Computed values

W2CrO9 (Cmmm), fixed W2MoO9 cell by GGA-PBE → density of states within about 0.4 eV of the Fermi level 0.451 states/eV per atom, largest spin moment on one atom 0.000 μB, spin polarisation near the Fermi level -13.90 %
Al3SbAs2 (P3m1) by PET-OMat-S+D3(BJ) (machine-learned potential) (remark: without LO-TO splitting) → highest zone-center phonon 370 cm⁻¹
FeSi-type manganese monosilicide by GGA-PBE → volume 11.5 Å³ per atom; vs observed: volume = 11.82 Å³/atom (diffraction)
Pb6SnSe7 (I4/mmm), +2% uniaxial strain along [001], other dimensions held by GFN1-xTB (tight binding) → energy relative to the unstrained cell 7.522 meV/atom, uniaxial stress, positive in tension 4.211 GPa